[G0W0 with spin-orbit coupling] InAlS2 (space group P3m1): calculated band gap = 2.01 eV
[r²SCAN] V-Mn-Zn compound V5Mn2Zn3 (space group #6): calculated band gap = 0.00 eV
[HSE] cesium samarium selenide CsSmSe2 (space group #166) (remark: 4f levels left out): calculated band gap = 2.55 eV
[r²SCAN] Fe-Co-Pd compound Fe4CoPd3 (space group #229): calculated band gap = 0.00 eV
[HSE] NiTiB6N6F6 (space group #149): calculated band gap = 1.71 eV
[HSE] SrAl2O4 (space group P63): calculated band gap = 5.83 eV; vs measured: SrAl2O4 (P21): band gap = 6.5 eV
[r²SCAN] AgTiNbO5 (space group C2/m): calculated band gap = 2.28 eV
[r²SCAN] LiZr2PS2 (space group P63/mmc): calculated band gap = 0.00 eV
[r²SCAN] Li2CoN (space group Immm): calculated band gap = 0.20 eV
[r2SCAN+rVV10] Zr2PtSb4 (space group C2/m): calculated band gap = 0.00 eV
[DD-r2SCANH with spin-orbit coupling] BaCeN2 (space group P63/mmc): calculated band gap = 1.46 eV
[HSE] scandium selenide ScSe2 (space group #12): calculated band gap = 0.90 eV
[r2SCAN+rVV10] scandium indium selenide ScIn3Se6 (space group #6): calculated band gap = 1.11 eV
[HSE] Ca2RuSbO7 (space group Imma): calculated band gap = 2.30 eV
[HSE] TiGeMoO6 (space group #2): calculated band gap = 1.26 eV
[r2SCAN+rVV10] Si14Bi15Se6 (space group Cm), no spin: calculated band gap = 0.00 eV
[r2SCAN+U] iron fluoride Fe2F5 (space group #2): calculated band gap = 1.44 eV
[HSE] thallium iron telluride TlFeTe2 (space group #14): calculated band gap = 1.16 eV; vs measured: TlFeTe2 (phase not stated): band gap = 0.42 eV (electrical conductivity vs temperature)
[HSE] alpha-PbO2-type MgF2: calculated band gap = 9.66 eV; vs measured: MgF2 (P42/mnm): band gap = 12.2 eV
[r2SCAN+rVV10] Rb2HfTaTe6 (space group Fm-3m): calculated band gap = 0.00 eV
[r²SCAN] potassium niobium arsenide KNbAs2 (space group #15): calculated band gap = 0.25 eV
[HSE] Ag2MgZrO4 (space group P2/m): calculated band gap = 3.13 eV
[HSE] β-MnO2: calculated band gap = 2.15 eV; vs measured: band gap = 0.25 eV (pyrolusite)
[HSE] HBO2 (space group P212121): calculated band gap = 8.96 eV
[r2SCAN+rVV10] nickel hafnium sulfide NiHfS3 (space group #161): calculated band gap = 1.26 eV
[r²SCAN] Hf-Ti-Ni compound Hf2TiNi9 (space group #166): calculated band gap = 0.00 eV
[r²SCAN] chromium osmium oxide CrOsO4 (space group #30): calculated band gap = 0.19 eV
[evGW0] Hf2ON2 (space group #1): calculated band gap = 3.38 eV
[HSE] B3P3N8 (space group Cc), no spin: calculated band gap = 5.01 eV
[r2SCAN+rVV10] AuNbSe4 (space group P21/c): calculated band gap = 0.00 eV
[r2SCAN+rVV10] TeS2 (space group #40), spin-paired calculation: calculated band gap = 1.67 eV
[GW (G₀W₀@r2SCAN)] LiLu(NO3)4 (space group #1): calculated band gap = 8.85 eV